At the HSE06 hybrid DFT level, a (010)-oriented surface of Al3AsSb2 [Imm2, #44] (12.7 Å film) shows an ionisation energy of 5.34 eV. According to DFT (PBE), the (10-11) surface of CaZn2Sb2 [P-3m1] (3.5 Å film) has an ionisation energy of 4.31 eV. According to DFT-LDA, the (10-10) surface of wurtzite MgTe [P63mc] (12.0 Å film) has an ionisation energy of 6.15 eV. According to DFT (PBE), the (111) surface of vacancy-ordered double perovskite Rb2TeCl6 [Fm-3m] (18.3 Å film) has an ionisation energy of 6.23 eV. At the HSE06@PBE level, a thin (100)-oriented layer of HfO2 (hafnium dioxide) (about 10 Å thick) shows an ionisation energy of 8.96 eV. At the DFT-LDA level, a sheet of β-InSe [P63/mmc] (2 layers) shows an ionisation energy of 5.74 eV. At the DFT-LDA level, the (010) surface of Li4AlTaO6 [Amm2] (10.3 Å film) shows an ionisation energy of 5.44 eV. At the PBE+D3 level, a free-standing 2D crystal of BiSbSeTe2 [R3m, #160] (3 layers) (remark: doubtful) shows an ionisation energy of 4.81 eV. According to PBE+D4, a (11-20)-oriented surface of HgZnSeTe [R3m, #160] (4.4 Å film) has an ionisation energy of 5.34 eV. According to PBE0@PBE, the (100) surface of BAlN2 [Pmn21] (4.2 Å film) has an ionisation energy of 6.49 eV. Experiment gives PbS (Fm-3m) an ionisation energy of 5 eV (photoemission threshold). At the HSEsol level, the (001) surface of galena (PbS) [Fm-3m] (6.0 Å film) shows an ionisation energy of 4.97 eV. At the DFT (PBEsol) level, a (010)-oriented surface of InAlPAs [Cc, #9] (12.2 Å film) shows an ionisation energy of 5.31 eV. At the DFT (PBE) level, a (11-20)-oriented surface of In3AlN4 [P3m1, #156] (5.1 Å film) shows an ionisation energy of 5.16 eV. At the HSE06+D3(BJ) level, a (110)-oriented surface of rock salt strontium telluride [Fm-3m, #225] (14.0 Å film) shows an ionisation energy of 4.64 eV. According to vdW-DF, a thin (11-20)-oriented layer of ZnSiCS (about 8 Å thick (on the ordered crystal's own axes), with Te for the outermost S) has an ionisation energy of 4.17 eV. According to r2SCAN meta-GGA, a free-standing 2D crystal of BN (boron nitride) [P-6m2, #187] (3 layers) has an ionisation energy of 6.03 eV. At the DFT (PBEsol) level, a (110)-oriented surface of TlPbI3 (thallium lead iodide) [Cmcm, #63] (13.1 Å film) shows an ionisation energy of 5.90 eV. According to r2SCAN+D3(BJ), a sheet of In2SeS [P63mc] (3 layers) (remark: doubtful) has an ionisation energy of 6.20 eV. At the vdW-DF-cx level, a free-standing 2D crystal of WMoSe4 [Pmma, #51] (1 layer) shows an ionisation energy of 5.33 eV. Experiment gives CdS (P63mc) an ionisation energy of 7.26 eV (photoemission). According to r2SCAN meta-GGA, a (10-10)-oriented surface of wurtzite cadmium(II) sulfide [P6_3mc, #186] (10.7 Å film) has an ionisation energy of 6.19 eV. At the DFT (PBE) level, a thin (100)-oriented layer of Ga2O3 (gallia) (about 12 Å thick) shows an ionisation energy of 6.95 eV. According to r2SCAN meta-GGA, a free-standing 2D crystal of WMoSe3Te (remark: doubtful) has an ionisation energy of 5.48 eV. Measurements on GeS (orthorhombic (GeS-type, Pnma)) find an ionisation energy of 5.7 eV (photoemission). According to rVV10, a free-standing 2D crystal of orthorhombic germanium monosulfide (2 layers) has an ionisation energy of 5.13 eV. According to HSE06 hybrid DFT, a (001)-oriented surface of orthorhombic calcium chloride [Pnnm, #58] (8.2 Å film) has an ionisation energy of 8.06 eV. At the DFT (PBE) level, the (001) surface of AgAsO2 [C2] (18.9 Å film) shows an ionisation energy of 5.06 eV. At the HSE06@PBE level, a free-standing 2D crystal of Sb4S3Te3 [Cm, #8] (2 layers) (remark: doubtful) shows an ionisation energy of 4.58 eV. According to DFT (PBE), the (10-10) surface of MgZnO2 [R-3m] (5.3 Å film) has an ionisation energy of 4.91 eV. When SnS2 (P-3m1) is measured, the ionisation energy is 6.54 eV. According to DFT (PBE), a (110)-oriented surface of SnS2 (tin(IV) sulfide) [I-42d, #122] (8.7 Å film) has an ionisation energy of 6.58 eV. According to revPBE, the (110) surface of chalcopyrite AgGaS2 [I-42d] (10.0 Å film) has an ionisation energy of 5.85 eV. According to DFT-LDA, a (010)-oriented surface of YScN2 [C2/m, #12] (8.3 Å film) has an ionisation energy of 2.90 eV. At the DFT (PBEsol) level, a (11-20)-oriented surface of Mg4SiGe [R-3m, #166] (4.5 Å film) shows an ionisation energy of 3.80 eV. At the HSE06@PBE level, a (100)-oriented surface of AlTaO4 (aluminium tantalate) [C2/m, #12] (5.8 Å film) shows an ionisation energy of 8.91 eV.